VPt2Se6 [C2/m]
functional: PBE+D3(BJ)
cell volume per atom: 20.0 Å³ per atom

orthorhombic CsCNS [Pnma], applied [010]–[001] shear of +3.6%
functional: DFT (PBEsol)
remark: without LO-TO splitting
maximum zone-center phonon frequency (no LO-TO splitting): 2068 cm-1

rhombohedral PbTiO₃ [R3m]
functional: DFT (PBE)
lowest optical phonon frequency at Γ (imaginary shown as negative): 60.65 cm-1
mean high-frequency relative permittivity: 7.185
long-wavelength refractive index n_∞ averaged over polarisation directions: 2.680
linear birefringence (e-ray index minus o-ray index): -0.206
experiment: PbTiO3 (P4mm): electronic permittivity 7 (300 K), refractive index 2.668 (ceramic, at 633 nm, 300 K, ellipsometry)

trigonal Sc₂Ge₂Te₅ [P-3m1], biaxial ε_∥ = -1.6%, (10-10) plane
functional: rev-vdW-DF2
c lattice constant: 16.79 Å
density: 5.778 g/cm³
mean nearest-neighbor separation: 2.900 Å
minimum first-shell distance around Ge: 2.943 Å
first-shell Ge bond distance (max.): 2.985 Å
strain component in the direction normal to (10-10): 0.924 %

orthorhombic CdInAlO₄ [Imma]
functional: DFT (PBE)
cell volume per atom: 12.5 Å³ per atom

hexagonal Fe₂SbTe [P-6m2]
functional: DFT (PBEsol)
lattice parameter a: 3.968 Å
c lattice constant: 4.936 Å
density: 8.907 g/cm³
mean nearest-neighbor separation: 2.533 Å
minimum first-shell distance around Sb: 2.603 Å
first-shell Sb bond distance (max.): 2.603 Å

SrTiNi2Zn [Amm2]
functional: rSCAN
remark: doubtful: it includes the strain energy of another functional's geometry
heat of formation: 0.02 eV per atom

cubic LaZn₃B [Pm-3m], at 4 GPa
functional: DFT (PBE)
density of electronic states g(E) within roughly 0.2 eV on either side of the Fermi level: 0.824 states/eV per atom
elastic constant C11: 62.47 GPa
elastic constant C12: 101.5 GPa
elastic constant C44: -19.00 GPa

TiPtSe4 [P-3m1], -1% biaxial strain in the (0001) plane
functional: GFN1-xTB (tight binding)
remark: doubtful: it relaxed to a cell whose proportions differ from the given one's by over 8%
density of electronic states g(E) within roughly 0.2 eV on either side of the Fermi level: 0.822 states/eV per atom
E(ε) − E(0): 1.160 meV atom⁻¹
average in-plane stress (tensile positive): -1.096 GPa

cubic MnFe₂Si [Fm-3m], ε = +2.4% along [111], all other strain components zero
functional: DFT (PBEsol)
density of electronic states g(E) within roughly 0.2 eV on either side of the Fermi level: 1.003 states/eV per atom
average Fermi velocity: 1.307 10⁵ m/s
spin polarization around the Fermi energy: 97.77 %
highest spin magnetic moment among all atomic sites: 2.447 μB
E(ε) − E(0): 8.973 meV atom⁻¹
uniaxial stress σ (positive in tension): 11.01 GPa

rhombohedral GeBi₂Te₄ [R-3m], at 4 GPa
functional: GFN1-xTB (tight binding)
cell volume per atom: 26.8 Å³ per atom
experiment: GeBi2Te4 (R-3m) at ambient pressure: volume 29.61 Å³/atom (diffraction)

tetragonal LuCuF₂Cl₂ [P4mm]
functional: PET-MAD-S 1.6 (machine-learned potential)
remark: doubtful: it includes the strain energy of another functional's geometry
heat of formation: -2.52 eV per atom